Calculated properties

optB88-vdW predicts that scheelite-type silver pertechnetate (I41/a) has an average electron effective mass of 1.07 mₑ. DFT (PBEsol) gives K2NiF4-type Rb2MgF4 (I4/mmm) a mean atomic volume of 16.1 Å³/atom. DFT (PBEsol) gives ordered Ge0.125Si0.875 (Pmm2) a lowest optical phonon frequency at Γ (imaginary shown as negative) of 102.9 1/cm. HSE06@PBE predicts that GeSi2 (P-3m1) (-1% biaxial strain in the (0001) plane) has a computed energy band gap of 1.03 eV. DFT (PBEsol) predicts that ordered ScTa0.5Nb0.5O4 (P2) has an a-axis length of 4.808 Å, a unit-cell edge length b of 5.673 Å, a unit-cell parameter c of 5.091 Å, a ρ of 5.883 g/cm^3, an average nearest-neighbor distance of 1.948 Å and an interaxial angle β in the conventional cell of 91.31 °. DFT (PBEsol) gives CuCNSe (R3m) an average electron effective mass of 0.48 mₑ. PET-MAD-S 1.6+D3(BJ) (machine-learned potential) predicts that CuZn2InSe4 (I-42m) (at 0.5 GPa) (remark: without LO-TO splitting) has an ω_max(Γ) of 224 1/cm. MACE-MPA-0 (machine-learned potential) predicts that barium stannate (R32) has a formation enthalpy of -2.11 eV/atom. RPBE predicts that KYHf2O6 (Amm2) has a mean atomic volume of 14.4 Å³/atom. In the lab, Ga2O3 (alpha, corundum, R-3c) shows a static permittivity of 18.01 (film, along c, 300 K, infrared ellipsometry with LST relation). DFT (PBE) predicts that α-gallium oxide (R-3c) has a static k value of 16.2. DFT (PBE) gives VPtNi (Imm2) a density of electronic states g(E) within roughly 0.2 eV on either side of the Fermi level of 0.793 states/eV per atom and a ⟨v_F⟩ of 3.624 10⁵ m/s. When Sc3BSn (Pm-3m) is measured, the volume is 19.10 Å³/atom (diffraction). DFT (PBE) predicts that Sc3BSn (Pm-3m) has a mean atomic volume of 20.2 Å³/atom.